Calculated properties

crystal  space group  case  functional  volume per atom [A^3/atom]  measured
Ba2LaTaO6  R-3  -  r2SCAN  16.2  -
SnSi3O8  Immm  -  PBEsol  9.0  -
rhombohedral Al$_4$C$_3$  -  +1% uniaxial strain along [0001]  PBE+D3(BJ)  11.6  unstrained Al4C3 (R-3m): volume 11.42 Å³/atom (diffraction)
Hf1 O4 Zr1  #88  +1% uniaxial strain along [001]  PBE  11.5  -
As3 La4 Sb1  #221  -  PBE  31.1  -
W2Mo2S5Se3  Pm  +2.4% uniaxial strain along [100]  PET-OMat-S+D3(BJ) (machine-learned potential)  18.7  -
Ba2 O6 Sn1 Ti1  #123  -3% biaxial strain in the (110) plane  PBEsol  12.9  -
N6 Nb1 Ta5  #8  at 10 GPa  PET-MAD-S 1.6 (machine-learned potential)  11.1  -
Ge3 Ru4 Si1  #146  -  r2SCAN  14.0  -
F1 O2 Ta1  #131  -1.5% biaxial strain in the (001) plane  PBE  14.9  -
MnZnTiO4  Imma  -  rigid-ion Morse (force field)  11.3  -
Ga1 Hg1 Os2 Zn4  #166  -  PET-OMAD-S (machine-learned potential)  14.4  -
Al3 Ga1 In1 N5  #160  +1% biaxial strain in the (0001) plane  PBE  12.1  -
Cd1 In2 Mg1 O8 Sc2  #6  -  MACE-MPA-0 (machine-learned potential)  13.8  -
K2 Te3  #62  -  PBE+D3(BJ)  36.2  volume 38.32 Å³/atom (diffraction)
Al2 In1 N3  #156  -  PET-OMat-S (machine-learned potential)  12.4  -
In2GaAs2Sb  P-3m1  -2.4% biaxial strain in the (0001) plane  MACE-MPA-0 (machine-learned potential)  23.2  -
fluorite-type Al$_2$Cu  -  at 5 GPa  PBEsol  14.9  Al2Cu (I4/mcm) at ambient pressure: volume 14.96 Å³/atom (diffraction)
Ge2 Sb1 Sc1 Te5  #156  -2% biaxial strain in the (0001) plane  rev-vdW-DF2  28.4  -
Pb4 S1 Se1 Te2  #10  -  GFN1-xTB (tight binding)  27.2  -
Re1 Te4 Ti1  #187  -  rev-vdW-DF2  26.3  -
Ba2 Bi3 K1 O9  #164  -  PBEsol  15.9  -
Ba3 O9 Pb2 Zr1  #123  -  PBE  15.9  -
Li2 O6 Sn1 W1  #83  at 2.5 GPa  PBEsol  11.1  -